Computed values

We ran DFT-PBEsol on HgTl2PbBr4 (C2/m) (-2.25% biaxial strain in the (010) plane) and found that its volume is 32 Å³/atom. When Rb$_{7}$LiO$_{4}$ (P$\bar{4}$3m) is calculated with DFT-HSE06, the volume is 24 Å³/atom. When Y$_{2}$Co$_{4}$AlGa$_{3}$ (Amm2) is calculated with HSEsol, the volume is 15 Å³/atom. When MgSc$_{3}$Pd$_{2}$ (P4/mmm) is calculated with DFT-HSE06, the volume is 20 Å³/atom. When SrHN (Cmcm) is calculated with r2SCAN+D3(BJ), the volume is 15 Å³/atom. When barium cyanamide (C2/m) is calculated with BLYP, the volume is 22 Å³/atom. When ThO2 (Fm-3m) (-2.25% uniaxial strain along [111]) is calculated with PET-MAD-S 1.6+D3(BJ) (machine-learned potential), the volume is 14 Å³/atom. As measured, unstrained ThO2 (Fm-3m) has a volume of 14.63 Å³/atom (diffraction). We ran r2SCAN+rVV10 on Cd$_{2}$Zn$_{3}$O$_{5}$ (I$\bar{4}$m2) and found that its volume is 13 Å³/atom. We ran DFT-r2SCAN on Ga2B2As2PSb (P2) and found that its volume is 19 Å³/atom. When Cs$_{2}$AlGaF$_{8}$ (I4/mmm) is calculated with PET-MAD-S 1.6+D3(BJ) (machine-learned potential), the volume is 15 Å³/atom. When Ti$_{3}$ZnIn$_{2}$ (P4/mmm) is calculated with OFR2, the volume is 17 Å³/atom. We ran SevenNet-l3i5 (machine-learned potential) on AgSbF$_{4}$ (P4/mmm) and found that its volume is 15 Å³/atom. We ran DFT-PBEsol on Cd$_{6}$SSe$_{5}$ (C2/m) and found that its volume is 22 Å³/atom. We ran PBEsol+D3(BJ) on cesium hexafluoroaurate (R$\bar{3}$m) ((0001)-plane biaxial strain: +1%) and found that its volume is 18 Å³/atom. When beta-zirconium monosilicide (uniaxial strain ∥ [010]: +2.4%) is calculated with DFT-r2SCAN, the volume is 18 Å³/atom. In the lab, unstrained ZrSi (Cmcm) shows a volume of 17.49 Å³/atom (diffraction). We ran DFT (LDA) on ZnPbSn$_{2}$S$_{2}$Se$_{2}$ (P2/m) and found that its volume is 23 Å³/atom.